| crystal | symmetry | case | method | remark | result | observed |
|---|---|---|---|---|---|---|
| Mg3MoN4 | Pmn21 | - | HSE06 | - | minimum vertical separation between the two lowest conduction bands near the CBM (HSE06, up to 5 eV) 0.01 eV | - |
| S4Sc4Se (101) surface | C2/m | - | r²SCAN | - | workfunction 3.5 eV | - |
| RhSiTi | Pnma | - | r²SCAN | - | phonon-limited resistivity at 300 K along the most conductive direction (r2SCAN) 93.56 uOhm cm; ρ_max/ρ_min over crystal directions in r2SCAN 1.67; phonon contribution to the resistivity at 77 K (Ziman formula, r2SCAN meta-GGA) 15.53 uOhm cm; relative temperature coefficient of the electron-phonon resistivity, d(ln ρ)/dT, at 300 K 0.376 % per K; τ_Drude (300 K, r2SCAN) 5.8 fs; r2SCAN plasma frequency 2.72 eV | - |
| CaPtSi3 | I4mm | - | PBEsol | - | K0 113 GPa | - |
| In3Pd5 | Pbam | - | r²SCAN | - | volume 17 Å³ per atom | volume = 16.35 Å³/atom (diffraction) |
| NNd3Se3 | Pnma | - | r²SCAN+rVV10 | - | ρ 6.41 g/cm3; ΔE vs. competing phases -7 meV atom⁻¹ | - |
| V | Im-3m | (100) surface | r²SCAN | - | γ_surf 2.6 J/m² | V (bcc, Im-3m): mean surface energy = 2.5 J/m² |
| Al2Fe3Ge | P-3m1 | - | r²SCAN | - | K0 116 GPa | - |
| Fe3MnNb2 | P63/mmc | u: 6.0, j: 1.15, double counting: fixed, bands: r2scan, kelvin: 600 | r²SCAN+DMFT at 600 K with U = 6 eV, J = 1.15 eV and a fixed double counting, paramagnetic, with an assumed rate for phonons | - | paramagnetic-state electrical resistivity at 600 K from dynamical mean-field theory 104 uOhm cm; Seebeck coefficient S of the paramagnetic phase at T = 600 K from DMFT -8 μV K⁻¹ | - |
| Bi3O7V | P-1 | - | DD-RSH-CAM with spin-orbit coupling | - | calculated electronic band gap 4.1 eV | - |
| In2MgO4 | Pnma | - | r²SCAN | - | magnetization M 0.0 Bohr magnetons per atom | - |
| As2CaMgSr | Cmc21 | - | Boltzmann equation in r²SCAN+rVV10 | - | proportion of κL due to wave-like phonon tunnelling at 300 K (Boltzmann equation, r2SCAN) 4.73 %; κL anisotropy (max/min) at 300 K from the r²SCAN phonon BTE 1.60; lowest directional κL at 300 K (r2SCAN, phonon BTE) 2.26 W m⁻¹ K⁻¹; average relative linewidth ⟨Γ/ω⟩ at 300 K from the r2SCAN phonon Boltzmann equation 1.42 %; average lattice thermal conductivity at 300 K (r2SCAN+rVV10) 2.84 W m⁻¹ K⁻¹ | - |
| C2NbU | R-3m | - | r²SCAN | - | TD-DFT optical penetration depth δp at λ = 30.4 nm 9.9 nm; TD-DFT optical penetration depth δp at λ = 58.4 nm 7.6 nm; reflectivity at 30.4 nm (TDDFT) 2.5 %; reflectivity at 58.4 nm (TDDFT) 15.8 % | - |
| wurtz-stannite Cu2HgSe4Si | - | - | r²SCAN | - | ρ 6.19 g/cm3; ΔE vs. competing phases -3 meV atom⁻¹; cohesive energy of the solid 3.23 eV atom⁻¹ | density = 6.248 g/cm³ (wurtz-stannite, 300 K, X-ray) |
| ScHf5 | P-62m | - | Ziman's formula (on r²SCAN's electron-phonon coupling, with PBEsol's spin-orbit correction) | - | relative increase in electron-phonon resistivity with temperature at 300 K in r²SCAN (spin-orbit correction included, if any) 0.350 % per K | - |
| Ca2NaO6Os | P21/c | - | r²SCANh | the magnetic order is undecided | max. atomic moment 0.42 Bohr magnetons; magnetization 0.09 T; energy gain of the FM state over the most stable alternative spin configuration 0.0 meV per magnetic atom | - |